Calculated properties

formula & symmetry & case & theory & remark & result & measured \\
\hline
VSn$_2$S$_6$ & C2/m & nanosheet, 2 layers & DFT (LDA) & - & vacuum work function 6.13 eV & - \\
TiGeSi & Fdd2 & (010) surface, 6.5 Å film & DFT-PBEsol & - & surface energy per unit area 1.97 J/m^2 & - \\
wurtzite GaSb(11$\bar{2}$0) surface & - & 6.5 Å film & DFT-PBEsol & - & surface energy per unit area 0.51 J/m^2 & - \\
MgCdZn$_2$SeTe$_3$ & Pm & - & WC & - & computed bandgap 1.01 eV & - \\
Mg$_2$Zn$_2$TeSe$_3$ & R3m & - & DFT-PBEsol & - & Debye temperature Θ$_D$ from the average sound velocity 233.9 K & - \\
Sb2Se2Te & R3m & sheet, 2 layers & DFT-PBE & doubtful & E$_{vac}$ − E$_{CBM}$ 3.98 eV & - \\
ε-TaN(10$\bar{1}$0) surface & P$\bar{6}$2m & 16.5 Å film & DFT-PBE & - & vacuum work function 4.37 eV & TaN (phase not stated): work function = 4.3 eV (film, approximate, gate metal) \\
CaNi$_4$PbSi$_2$ & P$\bar{6}$m2 & substitutional Pt impurity at the Ni site (7-fold site), 1 in 16 & DFT-PBEsol & - & a 3.910 angstrom; c 9.500 angstrom; mean distance between the dopant and its 7 nearest neighbours 2.571 angstrom; ΔV$_{atom}$/V$_{atom}$ 1.233 % & - \\
ZnO & - & - & DFT-PBEsol & - & a 3.230 angstrom; c 5.214 angstrom; D$_{calc}$ 5.737 g/cm3; mean nearest-neighbour distance 1.969 angstrom; shortest interatomic distance 1.969 angstrom & a = 3.25, c = 5.204 Å (bulk), density = 5.606 g/cm³ (zincite) \\
ordered Hf$_{0.5}$Zr$_{0.5}$O$_2$(100) surface & P2$_1$ & 15.3 Å film & HSE06@PBE & - & E$_{vac}$ − E$_{CBM}$ 3.05 eV & - \\
SnGe$_6$Pb & P3m1 & substitutional Bi impurity at the Ge site (site 4 of 6), 1 in 24 & DFT-PBEsol & - & D(E) averaged from about 0.4 eV below to about 0.4 eV above E$_F$ 0.169 states/eV per atom & - \\
ordered Sn$_{0.5}$Ge$_{0.5}$(110) surface & F$\bar{4}$3m & 4.3 Å film, hydrogen-capped & DFT-PBE & - & E$_{vac}$ − E$_{CBM}$ 3.41 eV & - \\
Pb3SeTe2 & P-3m1 & (10-10) surface, 15.5 Å film & DFT-PBEsol & - & mean nearest-neighbour distance 3.016 angstrom; vertical distance between the film's topmost and bottommost nuclei 14.36 angstrom; shortest interatomic distance 2.851 angstrom & - \\
Bi$_7$Sb & C2/m & close pair & DFT (LDA) & doubtful & D(E) averaged from about 0.4 eV below to about 0.4 eV above E$_F$ 0.179 states/eV per atom & - \\
HfSnO4 & Cmmm & Y substituting for Hf, under -0.8% of biaxial strain in the (010) plane ({110} on the underlying tetragonal axes), 1 in 4 & MACE-MPA-0+D3(BJ) (machine-learned potential) & - & substitution energy E$_{sub}$ 2.69 eV & - \\
Sr$_5$Al$_9$ & R$\bar{3}$m & - & PET-MAD-S 1.6 (machine-learned potential) & - & cell volume per atom 25.2 Å3/atom & volume = 25.47 Å³/atom (diffraction) \\
CaZn$_2$P$_2$(11$\bar{2}$0) surface & P$\bar{3}$m1 & 8.0 Å film & LAK & - & VBM depth below vacuum 4.49 eV & CaZn2P2 (P-3m1): ionisation energy = 5 eV (powder, photoelectron yield spectroscopy) \\
InGaAlP$_3$(010) surface & Imm2 & 8.0 Å film & HSE06@PBE & - & computed bandgap 1.98 eV & - \\
PtNi$_2$CuAl$_6$ & P3m1 & substitutional Si impurity at the Al site (next to 6 Ni), 1 in 18 & DFT-PBEsol & - & D(E) averaged from about 0.4 eV below to about 0.4 eV above E$_F$ 0.212 states/eV per atom & - \\
TiMoC & P3m1 & - & PET-OMAD-S (machine-learned potential) & - & cell volume per atom 12.3 Å3/atom & - \\
AgCu$_2$ & P$\bar{3}$m1 & - & DFT-r2SCAN & - & D(E) averaged from about 0.2 eV below to about 0.2 eV above E$_F$ 0.275 states/eV per atom; ⟨v$_F$⟩ 11.88 10⁵ m/s & - \\
MoP & Amm2 & neutral native Mo interstitial, under +2% of biaxial strain in the (10-10) plane, 32-atom cell & MS2 & - & D(E) averaged from about 0.4 eV below to about 0.4 eV above E$_F$ 0.452 states/eV per atom & - \\
ordered Cd$_{0.75}$Zn$_{0.25}$Se & P3m1 & substitutional As impurity at the Se site (site 1 of 4), 25% As & DFT-PBE & doubtful & total spin magnetic moment of the cell 0.062 Bohr magnetons; maximum spin magnetic moment on a single atom 0.020 Bohr magnetons & - \\
Cu$_2$Sb & - & (001) thin film, about 12 Å thick, with Pb for the outermost Sb & DFT-PBEsol & - & vacuum work function 4.08 eV & - \\
L10 TiGa(110) surface & - & 9.8 Å film & DFT-PBEsol & - & mean nearest-neighbour distance 2.751 angstrom; vertical distance between the film's topmost and bottommost nuclei 7.958 angstrom; shortest interatomic distance 2.724 angstrom & - \\
CaCN2 & R-3m & B substituting for C, 1 in 8 & DFT-r2SCAN & - & a 3.683 angstrom; c 14.93 angstrom; mean distance between the dopant and its 2 nearest neighbours 1.329 angstrom; ΔV$_{atom}$/V$_{atom}$ 0.356 % & - \\
Li$_2$HgI$_4$ & P$\bar{4}$2m & - & PET-OMat-S (machine-learned potential) & - & arithmetic mean of the Voigt and Reuss shear moduli 4.52 GPa; E$_{VRH}$ 11.86 GPa; C$_{11}$ 14.03 GPa; C$_{12}$ 7.28 GPa; C$_{13}$ 9.52 GPa; C$_{33}$ 14.67 GPa & - \\
WC-type NbN(11$\bar{2}$0) surface & - & 8.8 Å film & PET-OMat-S (machine-learned potential) & - & surface energy per unit area 2.73 J/m^2 & - \\
TaNb3O8 & Cmmm & (010) surface, 10.5 Å film & DFT-PBE & - & vacuum work function 3.79 eV & - \\
Hf$_3$Se$_5$S & P31m & - & MACE-MPA-0+D3(BJ) (machine-learned potential) & - & C$_{44}$ 14.39 GPa; Poisson's ratio (Hill) 0.193 & - \\
BaHfSbBi(11$\bar{2}$0) surface & R3m & 6.6 Å film & optB88-vdW & doubtful: it includes the strain energy of another functional's geometry & surface energy per unit area 0.77 J/m^2 & - \\
TaWN$_2$(11$\bar{2}$0) surface & P3m1 & 7.7 Å film & DFT-PBE & - & surface energy per unit area 1.16 J/m^2 & - \\